First-principles data

At the PBEsol level, Pb5S4Te in Immm, orthorhombic (remark: doubtful: the gap is so narrow that the bands may be inverted) shows an electron effective mass m* of 0.14 m0.
At the DD-r²SCANH level, Bi2CsBr7 in P-1, triclinic shows a calculated maximum gap around the Fermi energy of 4.771 eV and a calculated energy gap between occupied and unoccupied states of 4.771 eV.
According to r²SCAN+D3(BJ), Hf2VTe6 in C2/m has a density of states N(E) averaged over approximately E_F ± 0.2 eV of 0.353 states/eV per atom, a spin polarization near E_F of 46.44 % and a max. atomic spin moment m_s of 1.927 Bohr magnetons.
According to HSE06, the (001) surface of TaRh2 in I41/amd (17.9 Å film) has a work function φ of 4.76 eV.
According to PBEsol, the (110) PtIrGe4 surface in I4_1/amd, tetragonal (thickness t = 8.4 Å) has a work function φ of 4.83 eV.
At the PBEsol level, Cd substituting for Al in Co2NiAl in P4/mmm (1 in 8) shows a density of states N(E) averaged over approximately E_F ± 0.4 eV of 1.176 states/eV per atom, a spin polarization near E_F of -64.40 %, a total spin magnetic moment of the cell of 23.45 Bohr magnetons and a max. atomic spin moment m_s of 1.412 Bohr magnetons.
According to r2SCAN, FeNi in P2/m, monoclinic has a magnetic moment of 1.78 μ_B/atom. Experiment gives Fe0.5Ni0.5 (alloy, Fm-3m) a saturation moment per atom of 1.65 μB (magnetisation).
At the r²SCAN+SOC level, the point defect Al(Ga)^0 (site 1 of 2) in AlGa3Ir4 in P4/mmm, tetragonal (vs. pure elements, 32 atoms/cell) (remark: doubtful: it includes the strain energy of another functional's geometry) shows a formation energy E_f of -1.12 eV.
At the BLYP level, the point defect Cu(Au) in InAuHf in Cmcm, orthorhombic (1/10 substitution) (remark: doubtful: it includes the strain energy of another functional's geometry) shows an energy of substitution of 0.86 eV.
At the SevenNet-0 (machine-learned potential) level, RuSbP in Pmn2_1, orthorhombic shows an atomic volume of 18.4 Å³ per atom.
According to HISS, the (001) scheelite-type MoBaO4 surface in I4_1/a, tetragonal (thickness t = 6.3 Å) has a calculated bandgap energy of 6.42 eV. Measurements on bulk MoBaO4 (I41/a) find a band gap of 4.43 eV (Urbach fit of absorption edge).
According to HSEsol, the (110) surface of Y3ScAl4 in P4/mmm (4.9 Å film) has a work function φ of 3.17 eV.
According to vdW-DF2, the (110) surface of IrPt8 in I4/mmm (17.6 Å film) has a density of states N(E) averaged over approximately E_F ± 0.2 eV of 1.802 states/eV per atom.
According to SevenNet-0 (machine-learned potential), Cu substituting for Zn in ZnGeO3 in Pnma (1 in 8) has an energy of substitution of 1.92 eV.
According to HSE06, the point defect Al(V) in CsCl-type RuV (1/16 substitution) has an energy of substitution of -2.47 eV.
According to r2SCAN, MnBi2ZnO6 in R3, rhombohedral has a calculated maximum gap around the Fermi energy of 1.430 eV and a calculated energy gap between occupied and unoccupied states of 1.430 eV.
At the PBEsol level, a (100)-oriented film of Ni3Rh (t_film ≈ 8 Å, surface ∥ parent {0001}_hex, Co replacing the outermost Ni) shows a magnetic moment of 1.18 μ_B/atom.
At the r²SCAN-L level, the point defect Y(Sc) in CsCl-type AuSc (1/16 substitution) (remark: doubtful: it includes the strain energy of another functional's geometry) shows an energy of substitution of -0.03 eV.
According to PET-OMat-S (machine-learned potential), a neutral Mg vacancy in Mg2VRh5B2 in P4/mbm (40-atom cell, from the pure elements) has a formation energy E_f of 2.52 eV.
According to HSE06, the (100) Mo2WTa3 surface in Cmmm, orthorhombic (thickness t = 11.5 Å) (remark: doubtful: it includes the strain energy of another functional's geometry) has a surface energy σ of 2.87 J/m².
At the PBEsol level, the point defect Y(Ca) (15-fold site) in Ga3Cu8Ca3 in P-1, triclinic (1/6 substitution) shows a density of states N(E) averaged over approximately E_F ± 0.4 eV of 0.437 states/eV per atom.
At the rVV10 level, H3Sn2PCO3Cl2 in P-1, triclinic shows a lattice constant a of 4.752 Å, a unit-cell edge length b of 6.005 Å and a cell length c of 13.74 Å.
According to PBEsol, Ga substituting for Pt in L12 Pt3Ag in Pm-3m (8.33% Ga) has a density of states N(E) averaged over approximately E_F ± 0.4 eV of 0.808 states/eV per atom.
At the CAM-B3LYP level, CrIn2ScS6 in R3, rhombohedral shows a calculated maximum gap around the Fermi energy of 5.212 eV, a calculated energy gap between occupied and unoccupied states of 5.212 eV and a max. atomic spin moment m_s of 2.946 Bohr magnetons.
At the r2SCAN level, YSiGeTaO8 in I-4m2 (remark: doubtful: it includes the strain energy of another functional's geometry) shows a ΔE_f of -2.87 eV atom⁻¹.
At the r²SCAN+D3(BJ)-ATM level, the (001) surface of Ti2IrRh in Cmcm (8.5 Å film) shows a density of states N(E) averaged over approximately E_F ± 0.2 eV of 0.799 states/eV per atom.
According to PBEsol, the (11-20) surface of SrAgCu in P-6m2 (13.4 Å film) has a surface energy σ of 0.86 J/m².
At the r2SCAN level, the (001) Al6NbTi5 surface in Immm, orthorhombic (thickness t = 5.9 Å) shows a mean nearest-neighbour distance of 2.781 Å, a film thickness measured between the outermost atomic centers of 3.934 Å and a closest atom–atom distance of 2.746 Å.
According to PBEsol, the (010) BiTiHf surface in Pnma, orthorhombic (thickness t = 7.6 Å) has a work function φ of 3.71 eV.
According to r2SCAN, a sheet of Ge2Si3C5 in Imm2 (2 layers) has a density of states N(E) averaged over approximately E_F ± 0.2 eV of 0.133 states/eV per atom.
According to r²SCAN+rVV10, Ni3Ru3CuMo in Pmm2, orthorhombic has a density of states N(E) averaged over approximately E_F ± 0.4 eV of 0.965 states/eV per atom and a formation energy referenced to the Pmm2 phases of MoRu4Ni3 and MoCu4Ni3 of -17.51 meV per atom.
At the MACE-MPA-0 (machine-learned potential) level, AlAgMg2Se4 in I-42m, tetragonal shows a ΔE_f of -0.95 eV atom⁻¹.